Simulation summary

Formula & Symmetry & Functional & V/N [Å³/atom] & lab value \\
\hline
Cs & Fm-3m, No. 225 & r²SCANh & 124.5 & Cs (Im-3m): volume = 110.45 Å³/atom (5 K, diffraction) \\
LaIn3 & Pm-3m, No. 221 & HSE06+D3 & 25.4 & - \\